| Formula | Symmetry | Case | Functional | Result | experiment |
|---|---|---|---|---|---|
| rutile MnF2 | - | - | BLYP | unit-cell edge length a 4.979 Å; unit-cell edge length c 3.339 Å | a = 4.87, c = 3.3 Å (rutile) |
| double perovskite Sr2AlNbO6 | - | - | r²SCAN+D4 | E_f -3.34 eV per atom | - |
| GaP | - | - | DFT (LDA) | high-frequency dielectric constant ε∞ 10.6 | electronic permittivity 9.036 (zincblende) |
| D022 TiAl3 | - | - | DFT-r2SCAN | volume per atom 15.6 A^3/atom | - |
| monoclinic FePS3 | C2/m, no. 12 | - | vdW-DF-cx | magnetic moment per atom 0.00 Bohr magnetons per atom | - |
| monoclinic ZnAs2 | - | r²SCAN-relaxed geometry | PBE0 | calculated smallest direct band-gap energy Eg,dir 1.52 eV | band gap 0.92 eV |
| hexagonal Sc5Ga3 | P6_3/mcm, no. 193 | - | PBE0 | unit-cell edge length a 8.084 Å; unit-cell edge length c 5.973 Å | a = 8.067, c = 6.036 Å (Si3Mn5 type) |
| L12 FeNi3 | Pm-3m | - | optB86b-vdW | volume per atom 10.8 A^3/atom | volume 11.14 Å³/atom (diffraction) |
| phenakite-type Li2MoO4 | - | - | HSEsol | calculated smallest direct band-gap energy Eg,dir 6.18 eV | - |
| alpha-WC | - | - | OFR2 | longitudinal sound speed 7.05 km/s; shear sound velocity 4.27 km/s; Debye characteristic temperature 641 K | longitudinal speed of sound 6900 m/s, transverse speed of sound 4.4 km/s (ceramic, 98.5% dense, sound velocity measurement), Debye temperature 493 K (calorimetric) |
| YAG (Y3Al5O12) | - | - | MS2 | unit-cell edge length a 11.998 Å | a = 12 Å (cubic) |
| tetragonal Ba3InS4Cl | I4/mcm, no. 140 | - | HSE06+D3 | calculated smallest direct band-gap energy Eg,dir 4.03 eV | - |